Computed values

CuZn<sub>7</sub>O<sub>8</sub> [P4/mmm, #123]; DFT (PBEsol) (remark: without LO-TO splitting); top zone-centre optical mode 467 cm⁻¹
Lu<sub>2</sub>AsTe [P6<sub>3</sub>/mmc, #194]; DFT (PBEsol); bulk modulus B 80 GPa
InAl2P3 [C2/m], at 1.5 GPa; DFT (r2SCAN); longest In bond length in the first coordination shell 2.650 angstrom; change in cell volume -1.922 %
C<sub>4</sub>H<sub>16</sub>Cl<sub>4</sub>FeN<sub>2</sub> [P2<sub>1</sub>/c, #14], under 1 GPa pressure; r2SCAN+D3(BJ); frequency of the lowest Γ-point optical mode (negative values denote imaginary frequencies) 34.74 cm⁻¹
ZnSe [R3m, #160]; N12; effective mass of electrons 0.11 m₀ [lab value: ZnSe (zincblende, F-43m): electron mass 0.14 m_e]
PtNa<sub>2</sub>S<sub>2</sub> [Immm, #71], uniaxial [010] strain of +1.6%, laterally clamped; optPBE-vdW (remark: doubtful); effective mass of electrons 0.43 m₀
Ni6Al5Si [Cmmm]; DFT (PBEsol); atomic volume 12 Å3/atom
AlMoVGe<sub>3</sub> [Cm, #8], lattice fixed to that of VMoSiGe<sub>3</sub>; hybrid DFT (HSE06); calculated E<sub>gap</sub> 0.0 eV
AgCuCo<sub>6</sub> [Pmm2, #25]; hybrid DFT (HSE06); calculated E<sub>gap</sub> 0.0 eV
C<sub>22</sub>H<sub>14</sub>N<sub>2</sub> [P2<sub>1</sub>/c, #14], under 3 GPa pressure; rVV10; calculated E<sub>gap</sub> 1.9 eV
In4Al3As4P3 [R3m]; DFT (PBEsol); effective mass of electrons 0.05 m₀
C<sub>6</sub>H<sub>2</sub>Ga<sub>2</sub>Cl<sub>2</sub>O<sub>4</sub> [P-1, #2], +1.6% [100] uniaxial strain; r2SCAN+D3(BJ); strain-induced change in total energy 0.011 meV per atom; tension-positive uniaxial stress 0.029 GPa
YGeTaO<sub>6</sub> [P4<sub>2</sub>nm, #102]; hybrid DFT (HSE06); calculated lowest direct bandgap 4.306 eV
2H-NbS<sub>2</sub>, +1.5% isotropic strain within the (0001) plane; N12; density of states N(E) averaged over approximately E<sub>F</sub> ± 0.2 eV 0.990 states/eV per atom
Ti<sub>3</sub>SiO [Pm-3m, #221]; DFT (r2SCAN); ΔE<sub>f</sub> -1.3 eV per atom
Co<sub>4</sub>Zr<sub>3</sub>Ge<sub>2</sub>Si<sub>2</sub> [Immm, #71]; MACE-MPA-0 (machine-learned potential); ΔE<sub>f</sub> -0.8 eV per atom
PuGe [Pnma, #62], +0.5% isotropic strain within the (100) plane; HSE12; density of states N(E) averaged over approximately E<sub>F</sub> ± 0.2 eV 0.268 states/eV per atom; spin polarization near the Fermi level 6.63 %; maximum local spin moment 5.018 μB
Mn2FeMoO6 [R3]; DFT (r2SCAN) (remark: doubtful: the run may have ended in a false, metastable or unconverged electronic or spin state); lattice constant a 5.083 angstrom; unit-cell parameter c 14.02 angstrom; ρ 5.679 g/cm^3; avg. NN distance r<sub>NN</sub> 1.970 angstrom [lab value: a = 5.25, c = 13.835 Å (295 K)]
Pt<sub>8</sub>Nb<sub>3</sub>Zr [Immm, #71]; LAK; density of states N(E) averaged over approximately E<sub>F</sub> ± 0.4 eV 0.355 states/eV per atom
Ti6AlInN2 [P4/mmm]; DFT (PBEsol); ΔE<sub>f</sub> -1.0 eV per atom
Ag<sub>3</sub>Na<sub>2</sub>RbP<sub>2</sub> [R-3m, #166]; PBEsol+D3(BJ) (remark: doubtful); effective mass of electrons 0.10 m₀
CrTi<sub>3</sub>B<sub>4</sub> [R-3m, #166]; PET-OMat-S (machine-learned potential); atomic volume 11 Å3/atom
ZrAg<sub>2</sub>Ba<sub>2</sub>Se<sub>4</sub>S [Cm, #8]; DFT (PBEsol); ΔE<sub>f</sub> -1.3 eV per atom
Cu<sub>10</sub>Ag<sub>4</sub>PtNi [Pm, #6], +1.5% [001] uniaxial strain; DFT (PBEsol); calculated E<sub>gap</sub> 0.0 eV